Simulation summary

Ge3SnSi2N8 in Pm by r2SCAN meta-GGA -> formation energy per atom -0.40 eV/atom
Na6ZnSe4 in P6_3mc, P incorporated on the Se sublattice (7-fold site), 1-in-16 replacement by DFT (PBEsol) -> lattice parameter a 9.262 Å, cell length c 7.117 Å, mean distance between the dopant and the closest atom 2.325 Å, volume change per atom 0.000 %
InGaNAs in P3m1, P incorporated on the As sublattice (4-fold site), 1-in-8 replacement by DFT (PBEsol) -> density of states within about 0.4 eV of the Fermi energy 0.115 states/eV per atom
InGaO3 in R3c by DFT (PBEsol) -> cell volume per atom 11.1 Å³ per atom; vs expt.: InGaO3 (P63/mmc): volume = 11.42 Å³/atom (diffraction)
Co3Cu2 in Immm by DFT (PBE) -> density of states within about 0.2 eV of the Fermi energy 1.058 states/eV per atom, DOS spin polarization near E_F -69.30 %, maximum local spin moment 1.636 Bohr magnetons
Ta6SnGe in Pm-3, neutral Ta vacancy, 32-atom cell by DFT (PBEsol) (remark: doubtful) -> density of states within about 0.4 eV of the Fermi energy 0.850 states/eV per atom
TaVC in P-3m1, Zr incorporated on the vanadium sublattice, 1-in-8 replacement by LAK (remark: doubtful: it includes the strain energy of another functional's geometry) -> energy of substitution 0.34 eV
YScP2O8 in I-4m2 by DFT (PBEsol) -> cell volume per atom 11.2 Å³ per atom
Y2ScInAlN5 in Imm2 by r2SCAN meta-GGA -> formation energy per atom -1.37 eV/atom
GeSb2Se2Te2 in R-3m, neutral Ge-on-Se antisite defect, 28-atom supercell by DFT-LDA (remark: doubtful: the cells may differ in a second way, such as a distortion that only some of them made, so their differences needn't come from the stated change) -> density of states within about 0.4 eV of the Fermi energy 0.406 states/eV per atom
Sc3InN4 in Pmmm, Ga incorporated on the In sublattice, 1-in-4 replacement by r2SCAN meta-GGA (remark: doubtful: it includes the strain energy of another functional's geometry) -> energy of substitution -0.31 eV
Ga2AlInO6 in R3, Sn incorporated on the Ga sublattice (site 1 of 2), 1-in-8 replacement by PBE+D3 -> calculated largest gap near E_F 2.007 eV, calculated energy gap between occupied and unoccupied states 0.000 eV